When Zr2Ti2As4TeSe3 in C2 is calculated with r²SCAN, the theoretical density is 6.522 g/cm^3, the mean nearest-neighbor separation is 2.650 Å, the unit-cell edge length a is 6.347 Å, the b-axis length is 12.73 Å, the c is 6.349 Å and the angle between the a and c axes of the conventional cell is 110.7 deg.

We ran r2SCAN+SOC on Ir4CuAl3 in Fmmm (remark: doubtful) and found that its density of states within about 0.4 eV of the Fermi energy is 0.388 states/eV per atom.

We ran r²SCAN on the La-Pt-Mg compound La6PtMg2 in P-62m (remark: doubtful: it includes the strain energy of another functional's geometry) and found that its E_f is -0.3 eV atom⁻¹.

When a thin film exposing the (100) face of Cu-Zn-Al compound Cu5Zn2Al (approximately 7 Å in thickness, {110}-oriented with respect to the parent tetragonal axes) is calculated with HISS, the electron work function is 4.3 eV.

We ran HSE06 on the (110) face of Fe-Co-Pt compound Fe5CoPt4 in Pmmm (thickness t = 6.5 Å) (remark: doubtful: the run may have ended in a false, metastable or unconverged electronic or spin state) and found that its electron work function is 4.7 eV.

We ran PET-OMAD-S (machine-learned potential) on S substituting for Se in La3BiSe2 in P-3m1 (1 in 8) and found that its energy of substitution is -0.3 eV.

When La4Zn8InGa3 in Fmm2 is calculated with PBEsol, the volume is 20 Å³/atom.

We ran HSEsol on a sheet of ZrPt2Se5Te in Cm (3 layers) and found that its calculated lowest direct bandgap is 1.071 eV.

We ran HSEsol on a (110) film of Ti2NbSb (about 10 Å thick (on the ordered crystal's own axes), with Bi for the outermost Sb) and found that its calculated Eg is 0.0 eV.

When the (100) face of Pd-Al compound Pd2Al in I4/mmm (thickness t = 13.2 Å) is calculated with PET-MAD-S 1.6 (machine-learned potential), the γ_surf is 2.0 J m-2.

When the Sr-Ca-Pt-Pd compound Sr2Ca2Pt2Pd in R3m is calculated with r2SCAN+SOC, the volume is 26 Å³/atom.

We ran LDA on a Mn-on-Zn substitution (Mn_Zn) (site 3 of 4) in cadmium zinc oxide Cd3Zn4O7 in Cm (site fraction 1/12) and found that its net spin magnetization integrated over the cell is 4.92 μB and its max. atomic spin moment ms is 4.525 μB.

We ran r2SCAN+SOC on the (010) face of Ta-Pd compound TaPd2 in Immm (thickness t = 3.8 Å) (remark: doubtful: it includes the strain energy of another functional's geometry) and found that its γ_surf is 2.5 J m-2.

When a neutral Al-on-Ga antisite (Al_Ga) (site 2 of 3) in indium gallium aluminum phosphide InGa3AlP5 in P1 (40-atom simulation cell) is calculated with r²SCAN, the average outward displacement of the defect's nearest neighbors is 0.001 Å and the largest displacement of a host atom is 0.004 Å.

We ran PBEsol on a neutral Ca vacancy (V_Ca) (site 2 of 2) in Ca2SnGeTe4 in P2/m (32-site supercell, all Δμ = 0 relative to the elemental phases) and found that its ΔEf is 3.9 eV.

We ran optB88-vdW on LaCu2Zn2 in I4/mmm and found that its density of states within about 0.4 eV of the Fermi energy is 0.642 states/eV per atom.

When a neutral Sr vacancy (V_Sr) (16-fold site) in Sr-Al-Sn compound Sr5Al5Sn in P-6m2 (44-atom simulation cell) is calculated with r2SCAN+SOC, the density of states within about 0.4 eV of the Fermi energy is 0.429 states/eV per atom.

We ran HSE06 on LiCl in F-43m and found that its calculated Eg is 7.4 eV. When LiCl (rock salt, Fm-3m) is measured, the band gap is 9.4 eV (mostly low-temperature values).

When a neutral Si vacancy (V_Si) (site 4 of 4) in cobalt nickel silicide Co5Ni3Si4 in Pm (24-atom simulation cell) is calculated with PBEsol, the density of states within about 0.4 eV of the Fermi energy is 0.982 states/eV per atom, the spin polarization near the Fermi level is -18.06 %, the net spin magnetization integrated over the cell is 4.153 μB and the max. atomic spin moment ms is 0.797 μB.

When the (101) face of barium nickel oxide Ba3Ni2O6 in I4/mmm (thickness t = 7.6 Å) is calculated with HSE06, the calculated Eg is 1.0 eV.

We ran r²SCAN on the (100) face of In4GeS3 in Pmmn (thickness t = 8.3 Å) and found that its electron work function is 4.0 eV.

We ran PBEsol+DMFT on the (11-20) face of manganese zinc oxide Mn2ZnO6 in P-31m (thickness t = 9.6 Å) and found that its maximum long-time d-shell magnetic moment in the paramagnetic phase is 2.768 μB and its largest instantaneous d-shell moment m_inst is 3.018 μB.

When the (001) surface of cubic CaZrF6 in Fm-3m (12.8 Å film) is calculated with r²SCAN, the γ_surf is 0.3 J m-2.

We ran r²SCAN on SrNbO3 in Pnma and found that its volume is 13 Å³/atom. In experiments on it, the volume is 13.07 Å³/atom (diffraction).

When ordered MgSe0.5S0.5 in P-4m2 is calculated with r²SCAN, the elastic-constant Debye temperature TD is 309.2 K.

When the (110) surface of Ti3Fe4Ga in P4/mmm (6.2 Å film) is calculated with r²SCAN (remark: doubtful), the electron work function is 4.5 eV.

We ran HISS on the (11-20) face of potassium magnesium cadmium arsenide KMg2Cd2As3 in R-3m (thickness t = 6.6 Å) and found that its ionisation energy is 5.0 eV.

We ran LDA on Te substituting for Sb in chalcopyrite ZnGeSb2 in I-42d (1 in 16) and found that its calculated highest occupied to lowest unoccupied eigenvalue gap is 0.000 eV.

We ran r²SCAN on the lanthanum iron carbide LaFe2C2 in Fddd and found that its density of states within about 0.2 eV of the Fermi energy is 0.543 states/eV per atom.

We ran optPBE-vdW on the (010) face of ScSbTe in Pnma (thickness t = 6.1 Å) and found that its density of states within about 0.2 eV of the Fermi energy is 0.625 states/eV per atom.

We ran HSE06 on an In-on-Cd substitution (In_Cd) in silver cadmium tin selenide Ag2CdSnSe4 in Pm (site fraction 1/4) and found that its calculated highest occupied to lowest unoccupied eigenvalue gap is 0.000 eV.

When Cu2Al2S2TeSe in Pm is calculated with PBEsol, the volume is 21 Å³/atom.